First-principles data

HfN (space group P-62m) by hybrid DFT (HSE06) (remark: doubtful: the average over energy may be far from the value at the Fermi level itself, and can even change the other way) -> density of electronic states g(E) within roughly 0.2 eV on either side of the Fermi level 0.362 states/eV per atom
1T-SiTe2 (space group P-3m1), +2.4% uniaxial strain along [1-100] by HISS (remark: doubtful: the k-mesh, or the interpolation on it, may be too coarse) -> density of electronic states g(E) within roughly 0.2 eV on either side of the Fermi level 0.277 states/eV per atom, mean magnitude of the group velocity on the Fermi surface 5.206 10⁵ m/s
TaPtTe4 (space group P2/m) by r2SCAN+D3(BJ) -> density of electronic states g(E) within roughly 0.2 eV on either side of the Fermi level 0.559 states/eV per atom
CuIr7 (space group Fm-3m), -1% equibiaxial strain in (001) by r2SCAN+SOC -> density of electronic states g(E) within roughly 0.2 eV on either side of the Fermi level 1.140 states/eV per atom
C2Cr2Hf3N3 (space group I4mm) by MS1 -> density of electronic states g(E) within roughly 0.2 eV on either side of the Fermi level 0.185 states/eV per atom, spin polarization near the Fermi level 19.33 %, largest local magnetic moment (spin contribution) 2.832 μ_B
PtTe4Ti (space group P2/m) by LAK -> density of electronic states g(E) within roughly 0.2 eV on either side of the Fermi level 0.473 states/eV per atom
Co3AlNi4 (space group P2/m), on the lattice of Co3CuNi4 by hybrid DFT (HSE06) -> density of electronic states g(E) within roughly 0.2 eV on either side of the Fermi level 0.268 states/eV per atom, spin polarization near the Fermi level -16.52 %, largest local magnetic moment (spin contribution) 2.017 μ_B
TiCo2Sn (space group P4/mmm), +0.5% biaxial strain in the (001) plane by DFT (LDA) -> density of electronic states g(E) within roughly 0.2 eV on either side of the Fermi level 0.925 states/eV per atom, mean magnitude of the group velocity on the Fermi surface 1.878 10⁵ m/s, spin polarization near the Fermi level -20.63 %, largest local magnetic moment (spin contribution) 0.641 μ_B [measured: unstrained TiCo2Sn (Fm-3m): ordered moment 1.03 μB (for Co, Moment per Co)]
Mo2Si2V (space group P4/mbm), +1.2% equibiaxial strain in (001) by TM -> density of electronic states g(E) within roughly 0.2 eV on either side of the Fermi level 0.821 states/eV per atom
RhV (space group P4/mmm), under +3.38% shear between [110] and [001] by DFT (r2SCAN) -> density of electronic states g(E) within roughly 0.2 eV on either side of the Fermi level 1.040 states/eV per atom, mean magnitude of the group velocity on the Fermi surface 4.523 10⁵ m/s, energy difference ΔE with respect to the unstrained lattice 6.217 meV/atom, shear component of the stress tensor 4.232 GPa
Mg3RuPd2Ge3 (space group P-62m) by HSE12s -> density of electronic states g(E) within roughly 0.2 eV on either side of the Fermi level 0.357 states/eV per atom
Al2Ti2W (space group C2/m), -1.2% equibiaxial strain in (001) by DFT (r2SCAN) -> density of electronic states g(E) within roughly 0.2 eV on either side of the Fermi level 0.621 states/eV per atom, energy difference ΔE with respect to the unstrained lattice 4.401 meV/atom, direction-averaged in-plane stress σ_ip (positive for tension) -3.874 GPa
C2GeSiSn4 (space group Pm), at 4 GPa by DFT (r2SCAN) -> density of electronic states g(E) within roughly 0.2 eV on either side of the Fermi level 0.193 states/eV per atom
Ta2Ru (space group P-3m1) by DFT-PBEsol -> density of electronic states g(E) within roughly 0.2 eV on either side of the Fermi level 0.403 states/eV per atom
CoFe4NiPd2 (space group I4/mmm), +1.2% equibiaxial strain in (001) by hybrid DFT (HSE06) -> density of electronic states g(E) within roughly 0.2 eV on either side of the Fermi level 0.352 states/eV per atom, spin polarization near the Fermi level -50.55 %, largest local magnetic moment (spin contribution) 3.297 μ_B
Pd5Rh4 (space group I4/mmm) by DFT-PBEsol -> density of electronic states g(E) within roughly 0.2 eV on either side of the Fermi level 1.938 states/eV per atom